La3Y3Zn3Al2Ga (space group Imm2, orthorhombic) by DFT-HSE06 => energy of formation -0.46 eV per atom
YTiAl4 (space group F-43m, cubic) by DFT-HSE06 => Poisson's ratio (Hill average) 0.205, longitudinal speed of sound in a polycrystal 7.236 km/s, transverse speed of sound in a polycrystal 4.410 km/s, elastic Debye temperature 553.1 K
copper indium selenide (space group P-4m2, tetragonal) by DFT-PBEsol => shear modulus (Hill average) 22.35 GPa, Young's modulus (Hill average) 60.00 GPa, elastic constant C11 101.2 GPa, elastic constant C12 35.53 GPa, elastic constant C13 54.23 GPa, elastic constant C33 81.08 GPa [measured: CuInSe2 (I-42d): shear modulus 21.81 GPa (polycrystal, 295 K, from pulse-echo speeds of sound); CuInSe2 (chalcopyrite, I-42d): Young's modulus 68.8 GPa (ultrasound)]
CaRhAg (space group Imma) by vdW-DF3-opt1 => density of states within about 0.2 eV of the Fermi level 0.734 states/eV per atom
Ba2ZrSnN4 (space group I-4, tetragonal) by DFT-r2SCAN (remark: without LO-TO splitting) => top optical phonon 749 cm⁻¹
Ba3Ti2SnO9 (space group P-3m1) by DFT-PBEsol => bulk modulus 170 GPa
LaAg4In (space group F-43m, cubic) by DFT-HSE06 => volume 21.4 Å³ per atom
Sr3Zn3BiAs2H3 (space group R3, rhombohedral), at 5 GPa by r2SCAN+D3(BJ)-ATM => volume 18.0 Å³ per atom
ZrIr2Cu (space group P4/mmm) by DFT-HSE06 => bulk modulus 234 GPa
β-As2Te3 (space group R-3m), +1.6% biaxial strain in the (0001) plane, other dimensions held by rVV10 (remark: doubtful: the gap is so narrow that the bands may be crossed or inverted) => theoretical smallest direct gap 0.082 eV [measured: unstrained As2Te3 (monoclinic, C2/m): band gap 1.0 eV (0 K)]
HfZrSnS6 (space group P312, trigonal), on the lattice of HfZrSnSe6 by r2SCAN+D3(BJ) (remark: without LO-TO splitting) => top optical phonon 307 cm⁻¹
Hf2ZrVN4 (space group Pmmm) by SevenNet-l3i5 (machine-learned potential) (remark: without LO-TO splitting) => top optical phonon 517 cm⁻¹